Simulation summary

- hexagonal Sb$_2$Te, Ga$_{Sb}$ (site 2 of 3), 1 in 24: r²SCAN+rVV10 density of states within about 0.4 eV of the Fermi energy 0.203 states/eV per atom
- CdAl$_7$Cu$_4$Co$_2$Ru$_2$ (Imm2, orthorhombic), middle pair: OFR2 density of states within about 0.4 eV of the Fermi energy 0.330 states/eV per atom
- RhPt5Zn6 (P2/m), neutral Pt vacancy (next to 4 Pt and 8 Zn), 24-atom cell: r²SCAN density of states within about 0.4 eV of the Fermi energy 0.262 states/eV per atom
- Sc6Zn5Si (Cmmm): GGA-PBEsol density of states within about 0.4 eV of the Fermi energy 0.726 states/eV per atom, G$_H$ 47.03 GPa, VRH-averaged elastic modulus E 119.5 GPa, ν (Hill average) 0.271, speed of sound (longitudinal, polycrystalline) 5.543 km/s, polycrystalline transverse sound velocity 3.108 km/s
- CuAu-type PtNi: LDA density of states within about 0.4 eV of the Fermi energy 1.611 states/eV per atom, spin polarization around the Fermi energy -27.27 %, maximum site-projected spin moment 0.620 μB [expt.: Ni0.5Pt0.5 (alloy, Fm-3m): ordered moment = 0.28 μB (for Ni, magnetic diffuse neutron scattering)]
- InNi$_4$Y (F$\bar{4}$3m, cubic), N$_{i}^{0}$, 24-atom cell: HSE density of states within about 0.4 eV of the Fermi energy 0.461 states/eV per atom
- CoTa$_4$P (I422, tetragonal), C$_{P}$, 1 in 4: HISS density of states within about 0.4 eV of the Fermi energy 0.401 states/eV per atom
- TiWCr2N2 (P4mm): optB88-vdW density of states within about 0.4 eV of the Fermi energy 0.430 states/eV per atom
- Sc2ZrO (Cmmm): r²SCAN density of states within about 0.4 eV of the Fermi energy 0.831 states/eV per atom, G$_H$ 58.89 GPa, VRH-averaged elastic modulus E 148.0 GPa, ν (Hill average) 0.256, speed of sound (longitudinal, polycrystalline) 6.220 km/s, polycrystalline transverse sound velocity 3.561 km/s
- SrZrCu10 (Pmmm), neutral Cu vacancy (site 4 of 5), 24-atom cell: r²SCAN+rVV10 density of states within about 0.4 eV of the Fermi energy 0.530 states/eV per atom
- Ni$_3$PtSi$_5$ (P3m1, trigonal): HISS density of states within about 0.4 eV of the Fermi energy 0.217 states/eV per atom
- MoZrPdSe$_6$ (Cm, monoclinic), B$_{i}^{0}$, 27-atom cell: HSE density of states within about 0.4 eV of the Fermi energy 0.211 states/eV per atom
- LaRuNAs (P4/nmm), neutral La vacancy, 32-atom cell: TM density of states within about 0.4 eV of the Fermi energy 0.408 states/eV per atom
- Nb4FeP (P4/mcc), neutral P-on-Fe antisite, 24-atom cell: GGA-PBEsol density of states within about 0.4 eV of the Fermi energy 0.886 states/eV per atom
- PtRh$_2$ScB (P4/mmm, tetragonal): GGA-PBEsol density of states within about 0.4 eV of the Fermi energy 0.163 states/eV per atom
- MoAs2 (C2/m), Al substituting for Mo, 1 in 12: r²SCAN+rVV10 density of states within about 0.4 eV of the Fermi energy 0.373 states/eV per atom
- CrNb$_2$TaN$_2$ (P4/nmm, tetragonal): r²SCAN density of states within about 0.4 eV of the Fermi energy 0.485 states/eV per atom
- Ir$_3$Mo (P6$_3$/mmc, hexagonal), Y$_{Ir}$, 1 in 18: GGA-PBEsol density of states within about 0.4 eV of the Fermi energy 0.712 states/eV per atom
- RhZr$_3$Hf$_3$Sb$_2$ (P31m, trigonal), Sc$_{Hf}$, 1 in 9: SCAN+rVV10 density of states within about 0.4 eV of the Fermi energy 0.752 states/eV per atom
- In$_3$Sr$_7$O$_2$ (P2/m, monoclinic), Fe$_{In}$ (next to 2 In and 10 Sr), 1 in 6: HSE density of states within about 0.4 eV of the Fermi energy 0.339 states/eV per atom, spin polarization around the Fermi energy 1.79 %, total spin magnetic moment of the cell 3.872 μB, maximum site-projected spin moment 3.738 μB
- Ca3AlO (Pm-3m), Zn substituting for Ca, 1 in 24: HSE density of states within about 0.4 eV of the Fermi energy 0.394 states/eV per atom
- ordered Hf$_{0.5}$Ti$_{0.5}$Al$_2$ (F$\bar{4}$3m, cubic), Ti$_{Hf}^{0}$, 48-atom cell: r²SCAN density of states within about 0.4 eV of the Fermi energy 0.383 states/eV per atom
- WRuB4 (P-6m2), Hf substituting for W, 1 in 4: mBEEF density of states within about 0.4 eV of the Fermi energy 0.318 states/eV per atom
- NiCr$_2$B$_2$ (P4/mbm, tetragonal), C$_{B}$, 1 in 16: GGA-PBEsol density of states within about 0.4 eV of the Fermi energy 0.732 states/eV per atom
- La$_4$SiAs$_2$Se (P2/m, monoclinic), P$_{Si}$, 1 in 4: r²SCAN (remark: doubtful: the average over energy may be far from the value at the Fermi level itself, and can even change the other way) density of states within about 0.4 eV of the Fermi energy 0.215 states/eV per atom
- In$_3$N$_2$P (Cmc2$_1$, orthorhombic), Pb$_{In}$ (site 3 of 3), 1 in 12: LDA density of states within about 0.4 eV of the Fermi energy 0.119 states/eV per atom
- Sn$_3$AuPd$_{12}$ (P4/mmm, tetragonal): r²SCAN density of states within about 0.4 eV of the Fermi energy 0.667 states/eV per atom
- NbZrSi$_2$As$_2$ (P4mm, tetragonal): AM05 density of states within about 0.4 eV of the Fermi energy 0.284 states/eV per atom
- Pd$_7$La (Fm$\bar{3}$m, cubic), Zr$_{La}$, 1 in 4: HSE density of states within about 0.4 eV of the Fermi energy 0.679 states/eV per atom
- Mn$_3$NbTi$_2$ (P4/mmm, tetragonal), Nb$_{Mn}^{0}$ (next to 8 Ti), 24-atom cell: r²SCAN density of states within about 0.4 eV of the Fermi energy 0.770 states/eV per atom, spin polarization around the Fermi energy -25.80 %, total spin magnetic moment of the cell 7.533 μB, maximum site-projected spin moment 3.131 μB
- Mn$_2$LaBaS$_5$ (P4/mmm, tetragonal), Vac$_{La}^{0}$, 36-atom cell: MS-PBEl (remark: not the ground state) density of states within about 0.4 eV of the Fermi energy 0.237 states/eV per atom, spin polarization around the Fermi energy 78.03 %, total spin magnetic moment of the cell 33.05 μB, maximum site-projected spin moment 3.940 μB
- L12 FeNi$_3$ (Pm$\bar{3}$m, cubic), Al$_{Ni}$, 1 in 24: r²SCAN density of states within about 0.4 eV of the Fermi energy 0.640 states/eV per atom, spin polarization around the Fermi energy -56.12 %, maximum site-projected spin moment 3.210 μB